At the PET-MAD-S 1.6+D3(BJ) (machine-learned potential) level, ordered In0.25Ga0.5Al0.25Se [P3m1, #156] (biaxially strained by -1% in the (0001) plane) shows an atomic volume of 25.2 Å3/atom.
According to DFT-PBEsol, KNbO3 [Pm-3m, #221] has an atomic volume of 12.7 Å3/atom. As measured, KNbO3 (P4mm) has a volume of 12.98 Å³/atom (diffraction).
According to SevenNet-0 (machine-learned potential), CaLiO2 [P4/mmm, #123] has an atomic volume of 11.7 Å3/atom.
According to PET-OMat-S+D3(BJ) (machine-learned potential), ordered MoS0.5SeTe0.5 [Pm, #6] (-3% uniaxial deformation along [010]) has an atomic volume of 19.9 Å3/atom.
According to DFT-PBEsol, Ti2NbVO8 [Cmm2, #35] (at p = 3 GPa) has an atomic volume of 10.4 Å3/atom.
At the DFT-PBE level, KPdIn [F-43m, #216] (at p = 3 GPa) shows an atomic volume of 26.6 Å3/atom.
At the optB88-vdW level, TaSiC2 [P63mc] (at 5 GPa) shows an atomic volume of 12.2 Å3/atom.
At the PBEsol+D3(BJ) level, Zn2PCl [P3m1, #156] (biaxially strained by +2% in the (0001) plane) shows an atomic volume of 21.1 Å3/atom.
At the PBE+U level, Na2LiFe6F18 [P321, #150] shows an atomic volume of 12.2 Å3/atom.
At the DFT-PBE level, Zr7C3N4 [C2/m] (-0.8% biaxial strain in the (001) plane) shows an atomic volume of 12.4 Å3/atom.
At the DFT-PBE level, Bi2RuFeO6 [R3, #146] shows an atomic volume of 12.8 Å3/atom.
According to DFT-r2SCAN, Mg3SnSe2Te2 [Pmmm, #47] (+1.5% uniaxial deformation along [001]) has an atomic volume of 25.5 Å3/atom.
At the DFT (LDA) level, ordered TlGaSe0.5Te1.5 [Fmm2, #42] (biaxially strained by +1% in the (100) plane) shows an atomic volume of 28.4 Å3/atom.
At the DFT-PBE level, Ti3TaNb4Ru8 [P4mm] (-0.5% biaxial strain in the (100) plane) shows an atomic volume of 15.4 Å3/atom.
According to DFT-PBEsol, Hf2ZrNb2N5 [R3m] has an atomic volume of 11.1 Å3/atom.
According to PET-OMat-S (machine-learned potential), RuPd2Ni3Si3 [Amm2, #38] has an atomic volume of 12.6 Å3/atom.
At the DFT-PBE level, WC-type MoP (biaxially strained by +1% in the (0001) plane) shows an atomic volume of 14.8 Å3/atom. Experimentally, unstrained MoP (P-6m2) has a volume of 14.35 Å³/atom (diffraction).
At the PET-OMat-S (machine-learned potential) level, Mo3Ir3Ge2Si [P-6, #174] shows an atomic volume of 15.0 Å3/atom.
According to PBE+D3(BJ), ordered In0.75Ga0.25Se0.75S0.25 [P3m1, #156] has an atomic volume of 27.3 Å3/atom.
At the PET-OMAD-S+D3(BJ) (machine-learned potential) level, Mg6ZnO7 [R-3m, #166] (-0.8% uniaxial deformation along [0001]) shows an atomic volume of 9.1 Å3/atom.
At the rev-vdW-DF2 level, InCrBr3 [P2_1/c, #14] (biaxially strained by -1% in the (001) plane) shows an atomic volume of 28.0 Å3/atom.
According to SevenNet-0 (machine-learned potential), Ca2NH [P-3m1, #164] has an atomic volume of 16.6 Å3/atom. When Ca2NH (Fd-3m) is measured, the volume is 16.28 Å³/atom (293 K, diffraction).
At the DFT-PBEsol level, ordered BaZr0.5Ti0.5O3 [P4/mmm, #123] (biaxially strained by -1% in the (100) plane) shows an atomic volume of 13.4 Å3/atom.
According to DFT-PBEsol, cubic SrTiO3 [Pm-3m] (at 6 GPa) has an atomic volume of 11.5 Å3/atom. Measurements on SrTiO3 (Pm-3m) at ambient pressure find a volume of 11.91 Å³/atom (diffraction).